First-principles data

At the DFT (PBE) level, GeVCSn (P4̄m2, no. 115) shows a volume of 18.6 Å3/atom.
According to DFT (PBE), In3AlO6 (R3) (-2.4% uniaxial strain along [0001]) has a volume of 11.8 Å3/atom.
According to DFT (PBE), V₅C₂N₃ (R3̄m, no. 166) has a volume of 8.8 Å3/atom.
According to PET-MAD-S 1.6 (machine-learned potential), ordered HgS₀.₅Se₀.₅ (P3m1, no. 156) (under uniaxial strain of +0.5% in the [0001] direction) has a volume of 28.0 Å3/atom.
According to r2SCAN meta-GGA, rocksalt MgTe (under biaxial strain of +1% in the (001) plane) has a volume of 26.7 Å3/atom. As measured, unstrained MgTe (P63mc) has a volume of 32.42 Å³/atom (diffraction).
According to DFT (PBEsol), cubic Laves phase LaAl₂ (Fd3̄m, no. 227) has a volume of 21.8 Å3/atom.
According to PBE+D4, ZnIn2Se4 (I-4) has a volume of 26.9 Å3/atom. When it is measured, the volume is 26.60 Å³/atom (diffraction).
According to DFT (PBE), the Ag-Mn-Sn compound Ag₂MnSn (Fm3̄m, no. 225) has a volume of 18.8 Å3/atom.
According to DFT (PBE), Dy₂CoP₂ (dysprosium cobalt phosphide) (P3̄m1, no. 164) has a volume of 19.1 Å3/atom.
According to GFN1-xTB (tight binding), γ-CuI (F-43m) has a volume of 29.7 Å3/atom. As measured, CuI (F-43m) has a volume of 27.74 Å³/atom (diffraction).
According to EAM (force field), the Ni-Fe compound NiFe (C2/m, no. 12) has a volume of 11.4 Å3/atom. Experiment gives NiFe (P4/mmm) a volume of 11.49 Å³/atom (diffraction).
At the MACE-MPA-0 (machine-learned potential) level, Li₂TaNbO₆ (lithium tantalum niobium oxide) (Fm3̄m, no. 225) shows a volume of 12.6 Å3/atom.
According to r2SCAN meta-GGA, Sn3Ge2SiN8 (Pm) has a volume of 14.1 Å3/atom.
At the DFT (PBE) level, Lu (P6₃/mmc, no. 194) shows a volume of 29.4 Å3/atom. When it is measured, the volume is 29.50 Å³/atom (diffraction).
According to DFT (PBEsol), PtNiSi (platinum nickel silicide) (F4̄3m, no. 216) (under 2.5 GPa) has a volume of 14.0 Å3/atom.
According to r2SCAN meta-GGA, the Li-La-Bi compound LiLaBi₂ (P4/nmm, no. 129) (under uniaxial strain of +0.75% in the [110] direction) has a volume of 28.8 Å3/atom.